{"compound": "ordered W₀.₅Mo₀.₅S₂", "space_group": "P-6m2", "system": "-2% biaxial strain in the (0001) plane", "experiment": "unstrained W0.5Mo0.5S2 (alloy, P63/mmc): smallest direct gap = 1.85 eV (photoluminescence)", "method": "HSE06 hybrid DFT", "calculated smallest direct gap [eV]": 2.426}
{"compound": "zinc-blende hafnium carbide", "method": "DFT (PBE)", "calculated smallest direct gap [eV]": 0.289}